niggliite (PtSn), P = 2 GPa by DFT (PBEsol) => relative change in volume ΔV/V0 -1.303 %
L12 Zr3Al, P = 4 GPa by DFT (r2SCAN) => V/N 20.2 Å³/atom; vs experiment: Zr3Al (Pm-3m) at ambient pressure: volume 21.18 Å³/atom (diffraction)
hexagonal titanium diboride by DFT (PBEsol) (remark: without LO-TO splitting) => maximum zone-center phonon frequency (no LO-TO splitting) 901 1/cm
K2NiF4-type distrontium titanate, P = 2 GPa by PET-OMAD-S (machine-learned potential) => V/N 13.2 Å³/atom; vs experiment: Sr2TiO4 (I4/mmm) at ambient pressure: volume 13.58 Å³/atom (diffraction)
rocksalt zirconium(IV) carbide in Fm-3m, P = 4 GPa by DFT (PBE) => V/N 12.8 Å³/atom; vs experiment: ZrC (Fm-3m) at ambient pressure: volume 12.98 Å³/atom (298 K, diffraction)
thallium bismuth disulfide (TlBiS2) in R-3m by DFT (PBEsol) (remark: without LO-TO splitting) => maximum zone-center phonon frequency (no LO-TO splitting) 237 1/cm
TiMoN2 in Imm2, -0.8% biaxial strain in the (001) plane by DFT (PBEsol) => V/N 9.5 Å³/atom
Li1 Zn1 in Pmma by DFT (PBEsol) => mass density 4.229 g cm⁻³, mean nearest-neighbor separation 2.622 Å, average distance between Li and its 12 nearest neighbours 2.727 Å, average distance between Zn and its 12 nearest neighbours 2.719 Å
α-Zr2N2S, +3% biaxial strain in (0001), no Poisson relaxation by DFT (PBEsol) => calculated minimum direct energy gap 1.424 eV
Ba2 Br1 N1 in C2/m by DFT (PBEsol) => V/N 28.2 Å³/atom
B1 potassium fluoride, P = 15 GPa by hybrid DFT (HSE06) => calculated band gap 9.88 eV; vs experiment: KF (rock salt, Fm-3m) at ambient pressure: band gap 10.8 eV (mostly low-temperature values)
C2 Ta1 W1 in P3m1 by DFT (r2SCAN) => calculated band gap 0.00 eV
N2 Ta1 V1 in Imm2 by PET-OMat-S (machine-learned potential) => V/N 9.9 Å³/atom
BN in F-43m by DFT (PBEsol) => bulk modulus B0 387 GPa; vs experiment: bulk modulus 387 GPa (zincblende, X-ray diffraction under pressure)
Al3 Pt2 in P-3m1, P = 10 GPa by DFT (LDA) => D(E) averaged from about 0.2 eV below to about 0.2 eV above EF 0.170 states/eV per atom
ordered GaP0.5Sb0.5 in P3m1 by DFT (PBEsol) => θD from elastic constants 308.7 K
lithium zinc phosphide (LiZnP) in F-43m, ε_[001] = -1.5%, uniaxial by GW (G₀W₀@PBEsol) => calculated minimum direct energy gap 2.368 eV
perovskite potassium zinc trifluoride by GW (G₀W₀@PBE) => calculated band gap 7.24 eV
wurtzite InN in P63mc, +1% uniaxial strain along [0001] by DFT (PBEsol) => avg. transverse strain εT -0.262 %
L12 scandium trialuminide in Pm-3m by DFT (r2SCAN) => V/N 17.0 Å³/atom
Cs2AgAsBr6 in Fm-3m by WC => VRH shear modulus G 12.56 GPa, Hill-averaged Young's modulus 33.10 GPa, c11 55.47 GPa, c12 17.55 GPa, c44 9.48 GPa
ordered Ga0.5Al0.5N in P3m1 by DFT (PBEsol) => lattice parameter a 3.146 Å, lattice constant c 5.096 Å, mass density 4.741 g cm⁻³, mean nearest-neighbor separation 1.909 Å, shortest Ga nearest-neighbour distance 1.933 Å, longest Ga–neighbour distance in the first coordination sphere 1.960 Å
tetragonal titanium(II) hydride by DFT (PBEsol) => bulk modulus B0 151 GPa; vs experiment: bulk modulus 142 GPa (powder, synchrotron X-ray diffraction to 90 GPa)
Ga2 La1 in P6/mmm by DFT (PBEsol) => V/N 23.0 Å³/atom; vs experiment: volume 23.71 Å³/atom (diffraction)